tetragonal MoNiGa [I4mm, tetragonal]; MACE-MPA-0 (machine-learned potential); elastic stiffness c44 90.31 GPa; ν_H 0.355; longitudinal acoustic velocity (polycrystalline average) 5.262 km/s; S-wave velocity of the polycrystalline material 2.495 km/s; Debye temperature from elastic wave velocities 351.0 K
tetragonal ordered AlP0.8As0.2 [I-4m2, tetragonal]; PET-OMat-S (machine-learned potential); elastic stiffness c44 58.26 GPa; ν_H 0.260; empirical Vickers hardness estimate 6.852 GPa; longitudinal acoustic velocity (polycrystalline average) 7.348 km/s; S-wave velocity of the polycrystalline material 4.185 km/s; Debye temperature from elastic wave velocities 498.9 K
tetragonal Ag2ZnHfTe4 [I-42m, tetragonal]; PET-MAD-S 1.6 (machine-learned potential); elastic stiffness c44 8.92 GPa; ν_H 0.423; longitudinal acoustic velocity (polycrystalline average) 2.995 km/s; S-wave velocity of the polycrystalline material 1.094 km/s; Debye temperature from elastic wave velocities 116.5 K
GaPbO3 [P-31m]; MACE-MPA-0 (machine-learned potential); elastic stiffness c44 4.49 GPa; ν_H 0.261; longitudinal acoustic velocity (polycrystalline average) 2.849 km/s; S-wave velocity of the polycrystalline material 1.621 km/s; Debye temperature from elastic wave velocities 207.2 K
tetragonal CuAlSnTe4 [I-4, tetragonal]; PBEsol; elastic stiffness c44 22.27 GPa; ν_H 0.256; longitudinal acoustic velocity (polycrystalline average) 3.130 km/s; S-wave velocity of the polycrystalline material 1.792 km/s; Debye temperature from elastic wave velocities 190.2 K
Heusler YCu2In [Fm-3m]; PBEsol; elastic stiffness c44 50.48 GPa; ν_H 0.308; longitudinal acoustic velocity (polycrystalline average) 4.434 km/s; S-wave velocity of the polycrystalline material 2.336 km/s; Debye temperature from elastic wave velocities 299.6 K
YCo2Ag [P4/mmm]; MACE-MPA-0 (machine-learned potential); elastic stiffness c44 67.64 GPa; ν_H 0.330; longitudinal acoustic velocity (polycrystalline average) 4.468 km/s; S-wave velocity of the polycrystalline material 2.253 km/s; Debye temperature from elastic wave velocities 297.0 K
rhombohedral CuZr2N [R3m, rhombohedral]; PET-OMat-S (machine-learned potential); elastic stiffness c44 38.84 GPa; ν_H 0.338; longitudinal acoustic velocity (polycrystalline average) 5.298 km/s; S-wave velocity of the polycrystalline material 2.619 km/s; Debye temperature from elastic wave velocities 350.3 K
tetragonal Ti3Rh5 [P4/mmm, tetragonal]; SevenNet-l3i5 (machine-learned potential) (remark: doubtful: it relaxed to a cell whose proportions differ from the given one's by over 8%); elastic stiffness c44 52.67 GPa; ν_H 0.386; longitudinal acoustic velocity (polycrystalline average) 4.674 km/s; S-wave velocity of the polycrystalline material 2.018 km/s; Debye temperature from elastic wave velocities 276.0 K
Li4AgCl5 [R3m]; PET-OMat-S (machine-learned potential); elastic stiffness c44 7.57 GPa; ν_H 0.357; longitudinal acoustic velocity (polycrystalline average) 3.869 km/s; S-wave velocity of the polycrystalline material 1.822 km/s; Debye temperature from elastic wave velocities 217.3 K
tetragonal SrRh4P3 [P4/mmm, tetragonal]; PET-MAD-S 1.6 (machine-learned potential); elastic stiffness c44 23.93 GPa; ν_H 0.308; longitudinal acoustic velocity (polycrystalline average) 4.911 km/s; S-wave velocity of the polycrystalline material 2.585 km/s; Debye temperature from elastic wave velocities 335.7 K
trigonal Sr3S2Se [P-3m1, trigonal]; PET-OMAD-S (machine-learned potential); elastic stiffness c44 38.83 GPa; ν_H 0.240; longitudinal acoustic velocity (polycrystalline average) 4.650 km/s; S-wave velocity of the polycrystalline material 2.721 km/s; Debye temperature from elastic wave velocities 297.1 K
tetragonal Pt2AgCu [P4mm, tetragonal]; PET-OMAD-S (machine-learned potential); elastic stiffness c44 71.60 GPa; ν_H 0.346; longitudinal acoustic velocity (polycrystalline average) 4.110 km/s; S-wave velocity of the polycrystalline material 1.995 km/s; Debye temperature from elastic wave velocities 274.0 K
cubic CrAg3Se4 [P-43m, cubic]; HSE06 (remark: doubtful: the cell isn't fully relaxed); elastic stiffness c44 0.83 GPa; maximum local spin moment 2.522 μ_B; ν_H 0.422; longitudinal acoustic velocity (polycrystalline average) 2.187 km/s; S-wave velocity of the polycrystalline material 0.805 km/s; Debye temperature from elastic wave velocities 86.21 K
trigonal ordered ZnSe0.5Te0.5 [P3m1, trigonal]; Stillinger-Weber (force field); elastic stiffness c44 23.93 GPa; ν_H 0.320; longitudinal acoustic velocity (polycrystalline average) 4.558 km/s; S-wave velocity of the polycrystalline material 2.344 km/s; Debye temperature from elastic wave velocities 265.2 K
LaNiBi [F-43m]; AM05; elastic stiffness c44 28.77 GPa; ν_H 0.272; longitudinal acoustic velocity (polycrystalline average) 3.828 km/s; S-wave velocity of the polycrystalline material 2.143 km/s; Debye temperature from elastic wave velocities 245.3 K
rhombohedral CdGaSbSe [R3m, rhombohedral]; PET-OMat-S (machine-learned potential); elastic stiffness c44 17.84 GPa; ν_H 0.295; longitudinal acoustic velocity (polycrystalline average) 3.617 km/s; S-wave velocity of the polycrystalline material 1.951 km/s; Debye temperature from elastic wave velocities 208.6 K
rhombohedral NaCa2InBr6 [R3, rhombohedral]; MACE-MPA-0 (machine-learned potential); elastic stiffness c44 10.29 GPa; ν_H 0.331; longitudinal acoustic velocity (polycrystalline average) 3.013 km/s; S-wave velocity of the polycrystalline material 1.515 km/s; Debye temperature from elastic wave velocities 155.4 K
tetragonal MgNa2SnS4 [I-4, tetragonal]; PET-OMat-S (machine-learned potential); elastic stiffness c44 16.03 GPa; highest Gamma-point phonon wavenumber of the calculated cell 339.3 cm⁻¹; ν_H 0.355; longitudinal acoustic velocity (polycrystalline average) 4.063 km/s; S-wave velocity of the polycrystalline material 1.927 km/s; Debye temperature from elastic wave velocities 216.0 K
trigonal barium silicide [P-3m1, trigonal]; PET-OMAD-S (machine-learned potential); elastic stiffness c44 49.34 GPa; ν_H 0.234; longitudinal acoustic velocity (polycrystalline average) 4.717 km/s; S-wave velocity of the polycrystalline material 2.782 km/s; Debye temperature from elastic wave velocities 315.6 K [lab value: BaSi2 (Pnma): longitudinal speed of sound 4.1 km/s (measured sound velocity), Debye temperature 260 K]
CdHg4SeTe4 [R3m]; SevenNet-l3i5 (machine-learned potential); elastic stiffness c44 10.15 GPa; ν_H 0.344; longitudinal acoustic velocity (polycrystalline average) 2.674 km/s; S-wave velocity of the polycrystalline material 1.303 km/s; Debye temperature from elastic wave velocities 132.5 K
rhombohedral KNa2Au3As2 [R-3m, rhombohedral]; SG4; elastic stiffness c44 17.50 GPa; ν_H 0.301; longitudinal acoustic velocity (polycrystalline average) 2.728 km/s; S-wave velocity of the polycrystalline material 1.456 km/s; Debye temperature from elastic wave velocities 169.2 K
trigonal Mg3Mn3Se4Te2 [P3m1, trigonal]; PBEsol (remark: not the ground state); elastic stiffness c44 10.35 GPa; maximum local spin moment 4.350 μ_B; ν_H 0.374; longitudinal acoustic velocity (polycrystalline average) 3.818 km/s; S-wave velocity of the polycrystalline material 1.710 km/s; Debye temperature from elastic wave velocities 190.8 K
hexagonal Ca3Mg [P63/mmc, hexagonal]; PET-OMAD-S (machine-learned potential); elastic stiffness c44 6.39 GPa; highest Gamma-point phonon wavenumber of the calculated cell 187.2 cm⁻¹; enthalpy of mixing ΔH_mix with respect to pure P63/mmc magnesium and P63/mmc calcium -22.29 meV/atom; ν_H 0.324; longitudinal acoustic velocity (polycrystalline average) 4.233 km/s; S-wave velocity of the polycrystalline material 2.161 km/s